crystal; space group; case; observed; theory; remark; result
monoclinic BiSbTe3; P2/m, no. 10; under an applied pressure of 1.5 GPa; -; HISS+SOC; doubtful: the k-points may have missed a band edge, or a crossing of bands; computed smallest direct gap 0.461 eV
rhombohedral AcCsOSe; R3m, no. 160; -; -; r2SCAN meta-GGA; -; mean electron mass 0.40 electron masses
KAgSnF6; P312; -; -; r2SCAN meta-GGA; -; "lowest optical phonon at the zone centre (negative if imaginary) 10.60 cm⁻¹; mean electronic relative permittivity 2.022; long-wavelength refractive index (mean over directions) 1.422"
triclinic Cd3ZnAs4P4; P1, no. 1; -; -; r²SCAN+rVV10; -; energy of formation -0.13 eV per atom
tetragonal NbTi3CN3; P4/mmm, no. 123; -; -; HSE06 hybrid DFT; -; lowest optical phonon at the zone centre (negative if imaginary) 229.5 cm⁻¹
K2S2O5; P21/m; -; -; HSE06+BSE; -; "binding energy of the lowest direct exciton 2.045 eV; energy of the lowest bright exciton 2.881 eV; refractive index at 589 nm with excitons 1.730"
monoclinic MgKBO3; C2/c, no. 15; -; -; DFT (PBEsol); -; elastic Debye temperature 547.9 K
hexagonal PbIr; P63/mmc, no. 194; -; volume = 19.21 Å³/atom (diffraction); r²SCAN+SOC; -; volume 21.0 Å³ per atom
rhombohedral GaZr2N; R-3m, no. 166; -; -; r2SCAN meta-GGA; -; "density 6.881 g/cm³; mean distance to the nearest neighbour 2.431 Å; lattice constant a 3.262 Å; lattice constant c 20.92 Å; mean distance from the Ga site to its 12 nearest neighbours 3.084 Å"
monoclinic GaInCdSe2Te2; C2, no. 5; under an applied pressure of 2 GPa; -; DFT (PBEsol); -; lowest optical phonon at the zone centre (negative if imaginary) 47.53 cm⁻¹
monoclinic Ga2ZnGeN4; Pm, no. 6; -; -; DFT-LDA; -; energy of formation -0.64 eV per atom
trigonal Cs3ClBr2; P-3m1, no. 164; -; -; DFT (PBEsol); -; volume 44.7 Å³ per atom
trigonal Zn5HgMg2Se8; P3m1, no. 156; -; -; SG4; -; volume 24.0 Å³ per atom
rhombohedral Sn5SSe2Te2; R-3m, no. 166; -; -; DFT (PBEsol); -; energy of formation -0.38 eV per atom
tetragonal Rh2HfLa; P4/mmm, no. 123; -; -; DFT (PBEsol); -; energy of formation -0.71 eV per atom
eta-Ti3N2; -; under an applied pressure of 15 GPa; -; mBEEF; -; volume 10.4 Å³ per atom
orthorhombic Ga3In2BAs6; Pmm2, no. 25; -; -; DFT (PBEsol); without LO-TO splitting; top optical phonon 524 cm⁻¹
cubic Zn3PdN; Pm-3m, no. 221; -; -; SevenNet-l3i5 (machine-learned potential); -; lowest optical phonon at the zone centre (negative if imaginary) 60.28 cm⁻¹
hexagonal SrLiAs; P63/mmc, no. 194; -; SrLiAs (Pnma): volume = 23.13 Å³/atom (295 K, diffraction); DFT-LDA; -; volume 22.3 Å³ per atom
epsilon-TiO; -; (10-10) biaxial strain, ε = -1.6%; -; DFT (PBEsol); without LO-TO splitting; top optical phonon 603 cm⁻¹
Si7C; I-42m; at 7.5 GPa; -; r2SCAN meta-GGA; without LO-TO splitting; top optical phonon 751 cm⁻¹
cubic Co3NbS4; P-43m, no. 215; -; -; MACE-MPA-0 (machine-learned potential); not the ground state; energy of formation -0.47 eV per atom
tetragonal ZnCoFe2; P4mm, no. 99; -; -; DFT (PBEsol); without LO-TO splitting; top optical phonon 293 cm⁻¹
C3BrN; P21/m; at 1 GPa; -; PET-MAD-S 1.6+D3(BJ) (machine-learned potential); -; volume 17.4 Å³ per atom
SnS2; P21/c; -; SnS2 (P-3m1): highest zone-centre phonon = 339 cm⁻¹ (single crystal, room-temperature far-infrared reflectivity); rVV10; without LO-TO splitting; top optical phonon 353 cm⁻¹
tetragonal GaMo2Ta; P4/mmm, no. 123; -; -; PET-OMAD-S (machine-learned potential); -; lowest optical phonon at the zone centre (negative if imaginary) 145.1 cm⁻¹
tetragonal Cd5SSe4; I-4m2, no. 119; -; -; r2SCAN meta-GGA; -; hole mass (harmonic mean over directions) 0.255 m_e
Mg2Zn2S3Se; P3m1; -1% uniaxial strain along [11-20]; -; r2SCAN meta-GGA; without LO-TO splitting; top optical phonon 392 cm⁻¹
rhombohedral NiLiTe2; R-3m, no. 166; -; -; DFT (PBEsol); -; "resistivity times mean free path, ρλ (mean over directions) 11.38 10⁻¹⁶ Ω m²; resistivity times mean free path, ρλ (in the basal plane) 10.00 10⁻¹⁶ Ω m²; resistivity times mean free path, ρλ (along c) 15.69 10⁻¹⁶ Ω m²; Poisson's ratio (Hill average) 0.318; longitudinal speed of sound in a polycrystal 3.264 km/s; transverse speed of sound in a polycrystal 1.685 km/s"
monoclinic Ga2Ca3As4; C2/c, no. 15; at the lattice parameters of Ca3Ga2P4; -; r2SCAN meta-GGA; -; "mean distance to the nearest neighbour 2.548 Å; mean distance from the As site to its 2 nearest neighbours 2.433 Å"
LiSr4B3N6; Im-3m; -; -; BEEF-vdW; -; computed smallest direct gap 3.064 eV
tetragonal InTa3; P4/mmm, no. 123; -; -; PET-MAD-S 1.6 (machine-learned potential); -; lowest optical phonon at the zone centre (negative if imaginary) 109.3 cm⁻¹